First-principles data

When Pt3Al in Fm-3m (on the lattice of Cu3Al) is calculated with r²SCAN, the min. optical phonon freq. at Γ (imag. as negative) is 163.5 1/cm. When Pt2ZnGa2 in P-3m1 is calculated with GGA-PBEsol, the resistivity–mean free path product in the basal plane is 10.19 10⁻¹⁶ Ω m², the ρλ product along [001] is 14.31 10⁻¹⁶ Ω m², the ν (Hill average) is 0.358, the polycrystalline longitudinal sound velocity is 4.245 km/s, the shear sound speed (polycrystalline) is 1.996 km/s and the θD from the mean sound velocity is 265.5 K. We ran RPA@r2SCAN on La2Se2HF in P-6m2 and found that its formation enthalpy is -2.43 eV atom⁻¹. We ran HSE06+BSE on PbZnS2 in Pmn21 and found that its refractive index at λ = 589 nm from the Bethe–Salpeter equation is 2.991. We ran GGA-PBEsol on ZnPt2Si2 in C2/m and found that its formation enthalpy is -0.53 eV atom⁻¹. We ran GGA-PBEsol on Nb3Ru4Cu in I4/mmm ((001) biaxial strain, ε = -3.6%) and found that its min. optical phonon freq. at Γ (imag. as negative) is 116.0 1/cm. When Al4ZnGa in P4/mmm is calculated with rev-vdW-DF2, the calculated band gap is 0.00 eV. We ran HSE on stannite-type CZGeS and found that its volume per atom is 18.9 Å³ per atom. When BaSrTa2O6 in P4/mmm is calculated with GGA-PBEsol, the compression modulus is 197 GPa. We ran HSE on InVO2 in R-3m ([0001], [1-100] shear strain component = +4.5%) and found that its net magnetization is 0.50 Bohr magnetons per atom. When KAsF6 in R-3 (-3% uniaxial strain along [0001]) is calculated with r²SCAN, the a-axis lattice constant is 7.346 Å, the lattice parameter c is 6.954 Å, the crystal density is 3.495 g/cm³, the average nearest-neighbor distance ⟨dNN⟩ is 1.877 Å, the minimum distance from F to its nearest neighbors is 1.740 Å and the first-shell F bond distance (max.) is 1.740 Å. As measured, unstrained KAsF6 (R-3) has a = 7.348, c = 7.274 Å (291 K, diffraction). We ran GGA-PBEsol on BaRh2Ge2 in I4/mmm and found that its ab-plane electron-phonon resistivity at room temperature is 28.25 μΩ-cm, its c-axis resistivity due to electron-phonon scattering at room temperature is 11.82 μΩ-cm, its e-ph coupling constant is 0.182 and its mean free path of electrons at room temperature is 14.92 nm.